DFT results

Compound & Symmetry & experimental value & Theory & Remark & Magnetic moment [μB per atom] \\
\hline
AlWV6 & Amm2 & - & r²SCAN & - & 0.1 \\
Co2CaBa3O8 & P-3m1 & - & r²SCAN+U & - & 0.0 \\
FeCaBa2O6 & Fm-3m & - & r²SCAN+U & - & 0.4 \\
Fr2AmBr4 & I4/mmm & - & r²SCAN+rVV10 & - & 1.0 \\
TiMn2S4 & Cm & - & r²SCAN & - & 0.0 \\
WMnO3F2 & Cmcm & - & r²SCAN+U & - & 0.0 \\
KAu2O4 & I41/a & - & r²SCAN & - & 0.1 \\
AlRuMnV & F-43m & - & r²SCAN & - & 0.3 \\
AlFeLa2O6 & R-3 & - & r²SCAN+U & - & 0.0 \\
MnRbHP3O10 & C2/c & - & r²SCAN+U & - & 0.2 \\
V2ZrScO6 & P1 & - & r²SCAN+U & - & 0.0 \\
CuEu2KS6 & Fddd & - & r²SCAN & - & 1.2 \\
Zn4NbSc5 & P4/mmm & - & r²SCAN & - & 0.0 \\
VCu2Br6 & C2/c & - & r²SCAN+U+rVV10 & - & 0.1 \\
Pd6VTe & P4/mmm & - & r²SCAN & - & 0.0 \\
MnCd2PbO6 & P21/c & - & r²SCAN+U & - & 0.3 \\
AlCo3Hf2 & P63/mmc & - & r²SCAN & - & 0.0 \\
Ni5Na2O10 & P-1 & - & r²SCAN+U & - & 0.0 \\
PtFe3As4 & Pm & - & r²SCAN & - & 0.3 \\
PdCoSr2O6 & P-1 & - & r²SCAN+U & - & 0.0 \\
Ra4CaCu2O9C & Amm2 & - & r²SCAN+U & Its Cu is formally divalent, but has no moment here. Opposed spins weren't tried, and may lie lower and have a far wider gap, so this state and its values may be false & 0.0 \\
gadolinium tantalate (GdTaO4) & Cmc21 & GdTaO4 (C2/c): saturation moment per atom 1.147 μB (powder, saturating magnetisation at 2 K and 9 T) & r²SCAN & - & 0.0 \\
CrMnCuO4 & Imma & - & r²SCAN+U & - & 0.9 \\
Mn2Tl3NaCl8 & P-3m1 & - & r²SCAN+U+rVV10 & - & 0.0 \\
Zn3CoZr & P21/m & - & r²SCAN & - & 0.0 \\
SnNi5 & Cmmm & - & r²SCAN & - & 0.3 \\
Cs2Np2SnSe6 & C2/m & - & r²SCAN+rVV10 & - & 0.0 \\
NpPdCaO6 & P-31c & - & r²SCAN & - & 0.1 \\
AlMn5Sc2B2 & P4/mbm & - & r²SCAN & - & 1.2 \\
V3MoO6 & R3 & - & r²SCAN+U & - & 0.0 \\
RuNiKBr6 & P312 & - & r²SCAN+U+rVV10 & - & 0.0 \\
EuIrIn4 & Cmcm & - & r²SCAN & - & 0.0 \\